Calculated properties

Compound; Space group; Case; measured; Method; Remark; Result
La4Ti3O12; R-3; -; optical gap = 3.9 eV (at an unstated temperature, from a diffuse-reflectance Tauc plot, on a powder); HISS; -; calculated band gap 5.31 eV
MoAsP; C2/m; -; -; PET-OMAD-S (machine-learned potential); -; "isotropic shear modulus μ (Hill approximation) 83.09 GPa; Hill-averaged Young's modulus 212.2 GPa; polycrystalline Poisson's ratio ν (Hill average) 0.277; longitudinal sound velocity vl (polycrystalline) 6.118 km s⁻¹; shear sound speed (polycrystalline) 3.398 km s⁻¹; Debye temperature ΘD from the average sound velocity 451.7 K"
TaRh2; Cmmm; -; -; HSEsol+SOC; -; V/N 14.4 Å3/atom
Hg4CdSeTe4; R3m; +3.6% shear deformation between [11-20] and [0001]; -; PET-OMat-S+D3(BJ) (machine-learned potential); without LO-TO splitting; ω_max(Γ) 159 cm^-1
Th2N2Se; P-3m1; uniaxially strained by -2% along [1-100]; -; DFT (r2SCAN); without LO-TO splitting; ω_max(Γ) 486 cm^-1
MgLa2SiO6; I4/m; biaxial ε∥ = -1.2%, (001) plane; -; DFT (r2SCAN); -; "strain energy 3.728 meV per atom; mean biaxial stress (tension positive) -4.605 GPa"
GaAl3As4; P2/m; -; -; DFT (PBEsol); -; formation enthalpy -0.19 eV atom⁻¹
CsRbH2I4; I422; -; -; hybrid DFT (HSE06); -; calculated band gap 4.74 eV
Sc2InAl2N5; R3m; -; -; DFT (PBEsol); -; bulk modulus 220 GPa
Ag4Au2TaNbSe3S5; Pm; -; -; DFT (r2SCAN); -; formation enthalpy -0.51 eV atom⁻¹
PbHfO3; P2_1/m; -; PbHfO3 (Pbam): volume = 14.12 Å³/atom (diffraction); DFT (r2SCAN); -; V/N 15.0 Å3/atom
Be2Mg2Se3Te; R3m; -; -; DFT (PBEsol); without LO-TO splitting; ω_max(Γ) 544 cm^-1
Y10PN; P2/m; -; -; DFT (r2SCAN); without LO-TO splitting; ω_max(Γ) 389 cm^-1
ZrPtZn2; F-43m; -; -; DFT (PBEsol); -; formation enthalpy -0.61 eV atom⁻¹
B5P3BiSb; R3m; -; -; PET-OMat-S (machine-learned potential); -; "elastic modulus C44 83.45 GPa; polycrystalline Poisson's ratio ν (Hill average) 0.194; longitudinal sound velocity vl (polycrystalline) 6.772 km s⁻¹; shear sound speed (polycrystalline) 4.174 km s⁻¹; Debye temperature ΘD from the average sound velocity 558.4 K"
HfTiNi6; P-6m2; -; -; PET-OMat-S (machine-learned potential); -; bulk modulus 190 GPa
Hf2ZrN2; R3m; -; -; PET-MAD-S 1.6 (machine-learned potential); -; V/N 14.1 Å3/atom
Cs2Cu2TeSe; Pm; -; -; DFT (PBEsol); -; V/N 38.0 Å3/atom
SrP; P-6m2; constrained to the CaP lattice; -; hybrid DFT (HSE06); -; calculated band gap 1.19 eV
Ta3Nb3As3Sb2P; C2; biaxial ε∥ = -1.5%, (001) plane; -; DFT (PBEsol); -; "strain energy 10.39 meV per atom; mean biaxial stress (tension positive) -6.329 GPa"
Ni2CuAl; Pmmm; -; -; MACE-MPA-0 (machine-learned potential); -; V/N 11.7 Å3/atom
In2BAlSb2P2; P1; -; -; DFT (r2SCAN); -; directionally averaged hole effective mass (harmonic mean) 0.141 mₑ
BaPdAgGa; R3m; -; -; DFT (r2SCAN); -; "DOS within ~0.2 eV of EF 0.560 states/eV per atom; Fermi velocity averaged over the Fermi surface 5.465 10⁵ m/s; free-carrier plasma energy averaged over all directions 5.130 eV; Drude ħω_p (ab-plane component) 6.117 eV; Drude plasma energy ħω_p along the c axis 2.032 eV; orientationally averaged ρλ figure of merit 13.97 10⁻¹⁶ Ω m²"
In2AlBN4; I-4; uniaxially strained by +2% along [110]; -; PBEsol+D3(BJ); -; V/N 11.1 Å3/atom
MgMnTeO6; P312; -; -; DFT (r2SCAN); not the ground state; V/N 10.8 Å3/atom
Ca2AuN; R-3m; -; -; PET-OMat-S (machine-learned potential); -; bulk modulus 55 GPa
HfSn3SSe7; P3m1; biaxial ε∥ = +1.2%, (0001) plane; -; HSE06+D3(BJ); -; "calculated direct band gap 1.663 eV; strain energy 3.089 meV per atom; mean biaxial stress (tension positive) 1.681 GPa"
TiV2MoO6; R3; biaxial ε∥ = +1.2%, (11-20) plane; -; DFT (PBEsol); -; V/N 10.0 Å3/atom
HfNbSnC; P-3m1; -; -; DFT (PBEsol); -; room-temperature resistivity 17.6 μΩ cm
Ta3W2Mo; P4/mmm; -; -; hybrid DFT (HSE06); -; DOS within ~0.2 eV of EF 0.608 states/eV per atom
β-PbO2; -; (110) plane strained biaxially by +1.5%, remaining dimensions unchanged; -; DFT (r2SCAN); -; "strain energy 7.706 meV per atom; mean biaxial stress (tension positive) 5.599 GPa"
TiOs2Ge; Fm-3m; -; -; DFT (PBEsol); -; minimum optical phonon frequency ω_min at the Γ point (imaginary modes negative) 184.4 cm^-1